Computed values

1. N2O (Pnma), at 1 GPa: PET-OMAD-S+D3(BJ) (machine-learned potential) V/N 14 Å^3/atom
2. Cr2Hf2N6NbTi (#5): HSE06 formation energy -1.3 eV atom⁻¹
3. rutile GeO2 (#136), strained +3% in shear between [001] and [100]: DD-r²SCANH calculated E_g (direct) 4.688 eV [measured: unstrained GeO2 (rutile, P42/mnm): band gap = 4.6 eV (single crystal, spectroscopic ellipsometry)]
4. CdInRh2 (#123): GGA-PBEsol formation energy -0.3 eV atom⁻¹
5. BeGeNa2S3Se (#1): r²SCAN (remark: doubtful: two programs disagree under PBEsol) cell length a 6.145 Å
6. Au4PdSn3 (Pmm2): optPBE-vdW V/N 23 Å^3/atom
7. AsBa2PY2 (#74): GGA-PBEsol mean density of states in a window of roughly ±0.4 eV centred on E_F 1.034 states/eV per atom
8. La2PtSe (#123): MACE-MPA-0 (machine-learned potential) Voigt–Reuss–Hill shear modulus 24.58 GPa, VRH-averaged elastic modulus E 65.53 GPa, single-crystal elastic constant C11 96.11 GPa, single-crystal elastic constant C12 64.21 GPa, single-crystal elastic constant C13 40.23 GPa, single-crystal elastic constant C33 107.8 GPa
9. C3GeNb3Sn (#25): LDA mean density of states in a window of roughly ±0.2 eV centred on E_F 0.509 states/eV per atom
10. Cs2I3K (#164): HSE06 formation energy -1.7 eV atom⁻¹
11. wolframite-type MgMoO4 (#13), (001)-plane biaxial strain: -3.6%, cell clamped out of plane: HISS calculated E_g (direct) 4.745 eV [measured: MgMoO4 (C2/m): optical gap = 4.97 eV (the energy at which the edge's Urbach tails converge, from 100 to 500 K, by optical absorption, on a single crystal)]
12. LaO8ScTa2 (#5): HSE06 crystal density 7.508 g cm⁻³, average nearest-neighbor distance ⟨d_NN⟩ 1.966 Å, cell length a 6.959 Å, unit cell dimension b 11.03 Å, c lattice constant 5.015 Å, angle β between the conventional lattice vectors a and c 129.2 deg
13. AuCaPSr (#216): GGA-PBEsol m_h* (harmonic average over directions) 0.129 mₑ, Voigt–Reuss–Hill shear modulus 29.00 GPa, VRH-averaged elastic modulus E 74.07 GPa, single-crystal elastic constant C11 118.8 GPa, single-crystal elastic constant C12 23.72 GPa
14. Li2SnGeSeS3 (Cm): GGA-PBEsol average electronic part of the relative permittivity 8.497, isotropically averaged refractive index n(λ → ∞) 2.915
15. CGa2S (#115), lattice parameters set to Al2CS values: LDA calculated E_g (direct) 1.891 eV
16. BaCdCl2H2O2 (#156): GW (G0W0@HSE06) calculated VBM–CBM gap 5.4 eV
17. CaCl2I2Rb2 (#139): r²SCAN min. optical phonon freq. at Γ (imag. as negative) 33.08 1/cm, average electronic part of the relative permittivity 2.787, isotropically averaged refractive index n(λ → ∞) 1.669, double refraction (n_e − n_o) 0.035
18. ZnGa3Y4 (Imm2): r²SCAN (remark: doubtful: it includes the strain energy of another functional's geometry) formation energy -0.3 eV atom⁻¹
19. As4OsSi4 (#1): r²SCAN V/N 19 Å^3/atom
20. stannite Ag2S4SnZn, (001) biaxial strain, ε = +0.5%: BEEF-vdW V/N 24 Å^3/atom
21. HfIn2N4Zn (#6): GGA-PBEsol m_h* (harmonic average over directions) 0.340 mₑ, Voigt–Reuss–Hill shear modulus 50.59 GPa, VRH-averaged elastic modulus E 135.6 GPa, ν_VRH 0.340, longitudinal acoustic velocity (polycrystalline average) 5.227 km s⁻¹
22. Y2Lu2O (P4/mmm): AM05 mean density of states in a window of roughly ±0.2 eV centred on E_F 1.078 states/eV per atom
23. KNaCa2Cl2Br4 (Amm2): HSE06 V/N 30 Å^3/atom
24. Cd4HgSe5 (#82): GGA-PBEsol min. optical phonon freq. at Γ (imag. as negative) 34.56 1/cm
25. AuLaPt2 (#123): HSE06 calculated VBM–CBM gap 0.0 eV
26. GeTi2 (#139): r²SCAN crystal density 5.873 g cm⁻³, average nearest-neighbor distance ⟨d_NN⟩ 2.731 Å, cell length a 3.325 Å, c lattice constant 8.610 Å, average Ge-site bond length (12 nearest neighbors) 2.861 Å
27. BiCsLi4RbSb (#25), under an applied pressure of 8 GPa: GGA-PBEsol (remark: without LO-TO splitting) ω_max(Γ) 466 1/cm
28. Ag3Sn (Pm-3m): WC mean density of states in a window of roughly ±0.4 eV centred on E_F 0.334 states/eV per atom
29. ZrNbCN (P21/m): r²SCAN average Zr-site bond length (6 nearest neighbors) 2.296 Å
30. MgHgZn2S4 (P3m1): LDA electron effective mass 0.13 mₑ
31. Au2CsK2RbSb2 (#6), (001) biaxial strain, ε = -1.5%: HSE06 calculated E_g (direct) 1.577 eV
32. CSc2SiTi (#123): HSE06 B_0 133 GPa